With r2SCAN, we obtain for Sn5STe4 in R-3m a length of lattice vector a of 4.431 Å, a c-axis lattice parameter of 53.99 Å, a density ρ of 6.165 g/cm3, an average nearest-neighbor distance of 3.108 Å, a shortest bond length from S to its first coordination sphere of 2.964 Å and a longest S–neighbour distance in the first coordination sphere of 2.964 Å.
Calculations on PdSr2RaO5 in Immm (+0.8% uniaxial strain along [010]) with r2SCAN yield a length of lattice vector a of 3.985 Å, a b-axis lattice constant of 6.081 Å, a c-axis lattice parameter of 11.69 Å, a density ρ of 6.887 g/cm3, an average nearest-neighbor distance of 2.239 Å and a shortest bond length from Ra to its first coordination sphere of 2.986 Å.
Calculations on MoPd2 in Immm with r2SCAN yield a length of lattice vector a of 2.740 Å, a b-axis lattice constant of 3.949 Å, a c-axis lattice parameter of 8.208 Å, a density ρ of 11.55 g/cm3 and an average nearest-neighbor distance of 2.725 Å.
With r2SCAN+D3(BJ), we obtain for hafnium pentatelluride (HfTe5) in Cmcm (-4.5% uniaxial strain along [100]) a length of lattice vector a of 3.812 Å, a c-axis lattice parameter of 13.85 Å, a density ρ of 6.943 g/cm3, an average nearest-neighbor distance of 2.866 Å, a shortest bond length from Hf to its first coordination sphere of 2.909 Å and a ⟨ε_⊥⟩ of 0.929 %. As measured, HfTe5 (Cmcm) has a = 3.974, b = 14.492, c = 13.73 Å (diffraction, on the paper's own axes). As measured, unstrained HfTe5 (Cmcm) has a density of 6.858 g/cm³ (X-ray lattice constants).